{"formula": "Ga5InN6", "sg": "R3", "xc": "r²SCAN", "volume [Å³ per atom]": 12}
{"formula": "TaNb3Si2C6", "sg": "P3m1", "xc": "PET-OMAD-S (machine-learned potential)", "incompressibility [GPa]": 202}
{"formula": "ZrNiSi4", "sg": "R-3m", "xc": "PBE", "formation energy from the elements [eV atom⁻¹]": -0.4}
{"formula": "Ba2OsGaO6", "sg": "Fm-3m", "xc": "PBEsol", "remark": "not the ground state", "Poisson's ratio from the Hill-averaged bulk and shear moduli": 0.281, "vL (polycrystal) [km/s]": 5.874, "speed of sound (shear waves, polycrystal) [km/s]": 3.240, "Debye temperature from elastic constants [K]": 461.8}
{"formula": "CdZnSe2", "sg": "R3m", "case": "+2% biaxial strain in the (0001) plane, other dimensions held", "xc": "vdW-DF-cx", "remark": "without LO-TO splitting", "ω_max(Γ) [cm⁻¹]": 208}
{"formula": "ZrNb3", "sg": "P2/m", "xc": "PBEsol", "mass per unit volume [g cm⁻³]": 8.323, "average nearest-neighbor distance [angstrom]": 2.827, "cell length a [angstrom]": 2.930, "lattice parameter b [angstrom]": 4.651, "length of lattice vector c [angstrom]": 5.519, "β (conventional cell) [degrees]": 101.0}
{"formula": "ordered In0.5Ga0.5Sb", "sg": "Cm", "case": "biaxial ε∥ = +1.2%, (100) plane", "xc": "PET-OMAD-S (machine-learned potential)", "volume [Å³ per atom]": 32}
{"formula": "CuAlSiSe4", "sg": "I-4", "case": "biaxial ε∥ = +3%, (001) plane", "xc": "PBE", "calculated Eg (direct) [eV]": 1.485}
{"formula": "rutile SnO2", "sg": "P42/mnm", "case": "at 8 GPa", "xc": "BLYP+D3", "volume [Å³ per atom]": 13, "expt.": "SnO2 (P42/mnm) at ambient pressure: volume 11.91 Å³/atom (diffraction)"}
{"formula": "ordered Sc0.5In0.5N", "sg": "R-3m", "xc": "PET-MAD-S 1.6+D3(BJ) (machine-learned potential)", "remark": "without LO-TO splitting", "ω_max(Γ) [cm⁻¹]": 617}
{"formula": "Zn6SeTe5", "sg": "Cmmm", "xc": "LDA", "remark": "doubtful: it includes the strain energy of another functional's geometry", "formation energy from the elements [eV atom⁻¹]": -0.2}
{"formula": "cubic ZrN", "xc": "revPBE", "volume [Å³ per atom]": 12, "expt.": "volume 11.99 Å³/atom (diffraction)"}
{"formula": "Ag4NiO3", "sg": "C2/c", "xc": "PBE+U", "formation energy from the elements [eV atom⁻¹]": -0.4}
{"formula": "m-ZrO2", "xc": "PBEsol", "volume [Å³ per atom]": 12, "expt.": "volume 11.73 Å³/atom (298 K, diffraction)"}
{"formula": "WMo3S4Se4", "sg": "Pm", "case": "biaxial ε∥ = +1%, (001) plane", "xc": "GFN1-xTB (tight binding)", "remark": "doubtful: it relaxed to a cell whose proportions differ from the given one's by over 8%", "hole eff. mass (directional harmonic avg.) [m_0]": 0.949, "ΔE vs. the undeformed cell [meV per atom]": 2.118, "avg. in-plane stress (+ = tension) [GPa]": 1.765}
{"formula": "CaCo4O8", "sg": "R-3m", "case": "[0001] axis strained uniaxially by +2%", "xc": "PBE", "maximum local spin moment [μ_B]": 0.437}